β-tin nitride, (0001) biaxial strain, ε = +1% / PBEsol (remark: without LO-TO splitting) / highest phonon wavenumber at q = 0 (without LO–TO splitting): 744 cm^-1
CuPt-ordered AsIn2P (R3m, No. 160), (10-10) biaxial strain, ε = -1.5% / PBEsol / V/N: 26.3 Å3/atom
PtSeTe (P3m1, No. 156), under an applied pressure of 0.5 GPa / vdW-DF2 (remark: doubtful: it relaxed to a cell whose proportions differ from the given one's by over 8%) / V/N: 26.6 Å3/atom
WMoTe4, sheet / r2SCAN+SOC / electron affinity χ: 3.62 eV
HgNaSb (P63/mmc, No. 194) / PBEsol / density: 6.706 g/cm^3 / mean distance to the closest neighbouring atom: 3.003 Å / unit-cell edge length a: 4.765 Å / unit cell dimension c: 8.698 Å / mean Na-site bond distance (CN = 12): 3.507 Å
AlGaO6Sc2 (R3, No. 146) / LDA (remark: doubtful) / electron effective mass: 1.31 m_0
AgTaW3 (Cm, No. 8), uniaxially strained by +2% along [001] / EAM (force field) / energy difference ΔE with respect to the unstrained lattice: 6.031 meV/atom / uniaxial stress (tension positive): 5.582 GPa
Ga3InN4 (Pm, No. 6) / GW (G₀W₀@PBE) / computed smallest direct gap: 1.546 eV [observed: In0.25Ga0.75N (alloy, wurtzite, P63mc): band gap 2.71 eV (film, spectroscopic ellipsometry)]
trigonal Se (P3221) / LDA (remark: doubtful: it relaxed to a cell whose proportions differ from the given one's by over 8%) / V/N: 22.9 Å3/atom [observed: volume 26.10 Å³/atom (diffraction)]
ZnSn3O4 (P4mm), at 2 GPa / rev-vdW-DF2 / unit-cell edge length a: 3.850 Å / unit cell dimension c: 8.889 Å / density: 6.120 g/cm^3 / mean distance to the closest neighbouring atom: 2.148 Å / d_min(O–first shell): 2.000 Å / maximum first-shell O–neighbour separation r_max: 2.256 Å
KCu2NbSe4 (Ama2), -1.6% biaxial strain in the (001) plane / PBE / unit-cell edge length a: 7.710 Å / lattice parameter b: 19.01 Å / unit cell dimension c: 5.761 Å / density: 4.523 g/cm^3 / mean distance to the closest neighbouring atom: 2.564 Å / d_min(Nb–first shell): 2.422 Å [observed: KCu2NbSe4 (Ama2): a = 7.645, b = 18.791, c = 5.663 Å (single crystal, 106 K, single-crystal X-ray diffraction, on the paper's own axes)]
InAlPAs (Pmm2), +4.5% shear strain between [100] and [001] / rSCAN / orientationally averaged effective hole mass (harmonic average): 0.240 m_0 / energy difference ΔE with respect to the unstrained lattice: 7.805 meV/atom / shear stress τ: 2.306 GPa
dicesium trisulfide (Cmc21, No. 36) / PBE / V/N: 36.9 Å3/atom [observed: volume 34.21 Å³/atom (diffraction)]
wurtzite nickel oxide, in the ZnO lattice / PBE / D(E) averaged from about 0.2 eV below to about 0.2 eV above EF: 0.828 states/eV per atom / mean magnitude of the group velocity on the Fermi surface: 1.938 10⁵ m/s / degree of spin polarisation around EF: -97.16 % / largest local magnetic moment (spin contribution): 1.562 μ_B [observed: unstrained NiO (Fm-3m): ordered moment 1.9 μB (for Ni)]
Cd3SSe2 (Imm2, No. 44) / PBE / density: 5.117 g/cm^3 / mean distance to the closest neighbouring atom: 2.610 Å / unit-cell edge length a: 4.320 Å / lattice parameter b: 12.97 Å / unit cell dimension c: 6.110 Å / mean Cd-site bond distance (CN = 4): 2.647 Å
CoFe6Pd (Amm2, No. 38), in the Fe6CoNi lattice / PBEsol / net magnetic moment μ: 2.18 Bohr magnetons per atom
cadmium chloride (R-3m, No. 166), uniaxially strained by +2% along [11-20], zero transverse strain / LDA / energy difference ΔE with respect to the unstrained lattice: 1.169 meV/atom / uniaxial stress (tension positive): 1.243 GPa
Mg2N4SiSn (C2, No. 5), under an applied pressure of 16 GPa / PBE / electron effective mass: 0.29 m_0
LiBiSe2 (P4mm) / PBE / orientationally averaged effective hole mass (harmonic average): 0.195 m_0
δ-AuSn, under an applied pressure of 2 GPa / PBE / V/N: 23.5 Å3/atom [observed: AuSn (P63/mmc) at ambient pressure: volume 22.35 Å³/atom (diffraction)]
P2PbSi (R3m, No. 160) / LDA / computed smallest direct gap: 1.133 eV
GeSi2O6 (C2), +1% uniaxial strain along [001] / PBEsol (remark: doubtful) / orientationally averaged effective hole mass (harmonic average): 3.588 m_0
Zr3Bi (P63/mmc) / PBEsol / V/N: 22.2 Å3/atom
β-tin / r²SCAN / ab-plane ρ × λ: 8.251 10⁻¹⁶ Ω m² / (ρλ)_c: 9.641 10⁻¹⁶ Ω m²
InPt6Sb (P4/mmm, No. 123) / TPSS (remark: doubtful: it includes the strain energy of another functional's geometry) / enthalpy of formation: -0.32 eV atom⁻¹
O9Pb3Ti2Zr (Pm, No. 6), uniaxially strained by -1.5% along [010], zero transverse strain / r²SCAN (remark: doubtful) / electron effective mass: 1.17 m_0
GeSi3Ti2 (Aem2, No. 39) / r²SCAN / D(E) averaged from about 0.4 eV below to about 0.4 eV above EF: 0.703 states/eV per atom
K2PdBr3Cl (Amm2) / r²SCAN / computed band gap Eg: 1.43 eV
CdZnS2 (P3m1), -2.4% uniaxial strain along [0001] / PBEsol / energy difference ΔE with respect to the unstrained lattice: 3.943 meV/atom / uniaxial stress (tension positive): -2.273 GPa
Al6CuMoRu (I4mm, No. 107) / LDA / D(E) averaged from about 0.2 eV below to about 0.2 eV above EF: 0.398 states/eV per atom
rock-salt magnesium oxide / SevenNet-0 (machine-learned potential) / maximum zone-centre vibrational frequency of the computational cell: 522.0 cm^-1
As4Mg3Pd3 (P-43m, No. 215), uniaxially strained by -0.8% along [111] / PBE / D(E) averaged from about 0.2 eV below to about 0.2 eV above EF: 0.534 states/eV per atom